Computed values

According to DFT (PBEsol), Ba2TiSnO6 (#123) (external pressure of 10 GPa) has a lattice constant a of 3.988 Å, a lattice constant c of 7.940 Å, a density of 7.063 g/cm³, a mean distance to the nearest neighbour of 2.125 Å, a shortest distance from Ti to its first shell of neighbours of 1.910 Å and a longest distance from Ti to its first shell of neighbours of 1.994 Å.

According to DFT (LDA), an ultrathin sheet of PbSnO2 (in-plane uniaxial ε = +2%, ⊥ shortest lattice translation, other dimensions kept constant) (remark: doubtful: the k-points may have missed a band edge, or a crossing of bands) has a computed band gap of 2.49 eV.

At the DFT (r2SCAN) level, HfZrN2 (#187) (ordered P-6m2 structure with 50% unlike-atom pairs) (remark: doubtful: it includes the strain energy of another functional's geometry) shows an energy relative to the P-6m2 order with 25% unlike pairs of -1.788 meV/atom.

According to DFT (r2SCAN), InAg3O2 (Cmme) has a density of states within about 0.4 eV of the Fermi level of 0.106 states/eV per atom.

According to DFT (PBEsol), Pb2FeNbO6 (P4/mmm) has an energy of formation of -1.74 eV/atom.

According to DFT (PBE), a sheet of NiO has a net moment of 0.55 μB/atom.

At the vdW-DF level, LiCaN (#62) (biaxially strained by -1% in the (001) plane) shows an energy relative to the unstrained cell of 1.306 meV/atom and a mean in-plane stress, positive in tension of -1.420 GPa.

According to DFT (PBE), Sr2ScRuO6 (R-3) has a volume of 13.0 Å³/atom.

According to DFT (PBEsol), rock-salt SrTe (Fm-3m) (-0.8% biaxial strain in the (001) plane) (remark: without LO-TO splitting) has a top optical phonon of 129 cm-1.

At the DFT (LDA) level, AuAlI4 (#166) shows a volume of 30.1 Å³/atom.

Experimentally, SnO2 (P42/mnm) has a volume of 11.97 Å³/atom (diffraction). At the PW91 level, SnO2 (P42/nmc) shows a volume of 11.9 Å³/atom.

At the CHGNet 0.3.0 (machine-learned potential) level, an ultrathin sheet of ZrPtSe3Te (both in-plane lattice constants changed by +2%) shows an energy relative to the unstrained cell of 2.427 meV/atom and a mean in-plane stress, positive in tension of 0.442 N/m.

At the PET-OMAD-S (machine-learned potential) level, Ta2Nb2CN3 (#139) (biaxially strained by +1.5% in the (001) plane) shows an energy relative to the unstrained cell of 10.32 meV/atom and a mean in-plane stress, positive in tension of 9.847 GPa.

According to DFT (PBE), Li4Rh2CdPb (#160) has a density of states within about 0.2 eV of the Fermi level of 0.361 states/eV per atom.

According to HSE06@PBE, Na2Zn2CSe (#99) (+1.2% uniaxial strain parallel to [001]) has a computed smallest direct gap of 1.295 eV.

At the DFT (LDA) level, CdPbO2 (P4mm) shows a computed band gap of 1.35 eV.

At the DFT (PBE) level, SrSnO3 (Imma) (+2.4% uniaxial strain along [100], other dimensions held) (remark: doubtful) shows an energy relative to the unstrained cell of 5.437 meV/atom.

According to PET-OMat-S (machine-learned potential), InBN2 (P3m1) (remark: doubtful: the cell is unstable against strain in DFT) has an elastic constant C11 of -74.39 GPa, an elastic constant C12 of 400.4 GPa, an elastic constant C13 of 101.5 GPa, an elastic constant C33 of 491.8 GPa and an elastic constant C44 of 42.63 GPa.

Experiment gives unstrained Rb4Au7Sn2 (R-3m) a = 6.801, c = 29.09 Å (single crystal, single-crystal X-ray diffraction). According to DFT (PBE), Rb4Au7Sn2 (#166) (biaxially strained by +0.75% in the (11-20) plane) has a lattice constant c of 29.76 Å, a density of 7.827 g/cm³, a mean distance to the nearest neighbour of 2.980 Å, a shortest distance from Au to its first shell of neighbours of 2.656 Å, a longest distance from Au to its first shell of neighbours of 2.818 Å and a strain normal to the (11-20) plane of -0.840 %.

At the r2SCAN+rVV10 level, Pb4SSeTe2 (#69) (remark: doubtful: it includes the strain energy of another functional's geometry) shows an energy relative to the Pmm2 order of -2.177 meV/atom.

According to DFT (PBEsol), PbCa3O4 (C2/m) has a lowest optical phonon at the zone centre (negative if imaginary) of 72.83 cm⁻¹.

At the HSE06@PBE level, a sheet of PtS2 shows an electron affinity of 4.41 eV.

At the DFT (PBEsol) level, Sn2GeSiO8 (#6) (biaxially strained by +1.5% in the (001) plane) shows a hole mass (harmonic mean over directions) of 1.502 m_e, an energy relative to the unstrained cell of 4.200 meV/atom and a mean in-plane stress, positive in tension of 4.533 GPa.

At the DFT (PBEsol) level, Sc2InGaO6 (#164) ((0001) in-plane biaxial strain of +2%, no out-of-plane cell relaxation) (remark: without LO-TO splitting) shows a top optical phonon of 606 cm-1.

At the DFT (LDA) level, Al7As4Sb3 (R3m) (+1% biaxial strain in the (0001) plane, other dimensions held) shows a hole mass (harmonic mean over directions) of 0.263 m_e, an energy relative to the unstrained cell of 2.429 meV/atom and a mean in-plane stress, positive in tension of 1.528 GPa.

At the DFT (PBEsol) level, ScGaAl2O6 (#146) (biaxially strained by +3% in the (0001) plane) shows an energy relative to the unstrained cell of 23.04 meV/atom and a mean in-plane stress, positive in tension of 12.33 GPa.

At the DFT (PBE) level, Ag2Se (Fm-3m) (-1.2% biaxial strain in the (001) plane) shows a lowest optical phonon at the zone centre (negative if imaginary) of 25.31 cm⁻¹.

At the MACE-MPA-0 (machine-learned potential) level, HfTa2C3 (#139) (+0.8% uniaxial strain parallel to [100]) shows a volume of 11.6 Å³/atom.

In the lab, unstrained TiAl2 (Cmmm) shows a volume of 16.09 Å³/atom (diffraction). At the EAM (force field) level, ZrGa2-type TiAl2 (+2% uniaxial strain parallel to [010]) shows a volume of 16.7 Å³/atom.

According to DFT (PBEsol), Mg3CdO4 (#221) has a volume of 10.6 Å³/atom.

At the PET-MAD-S 1.6 (machine-learned potential) level, Ti3HfCP3 (R3m) shows a bulk modulus of 162 GPa.

In experiments on SrHfO3 (orthorhombic perovskite, Pnma) at ambient pressure, the longitudinal speed of sound is 6118 m/s (ceramic, 298 K, 91% dense, ultrasonic pulse-echo), the transverse speed of sound is 3531 m/s (ceramic, 298 K, 91% dense, ultrasonic pulse-echo) and the Debye temperature is 490 K (ceramic, from elastic constants, 91% dense, ultrasonic pulse-echo). According to SevenNet-l3i5 (machine-learned potential), cubic SrHfO3 (Pm-3m) (at 12 GPa) has a longitudinal speed of sound in a polycrystal of 6.785 km/s, a transverse speed of sound in a polycrystal of 3.744 km/s and an elastic Debye temperature of 523.9 K.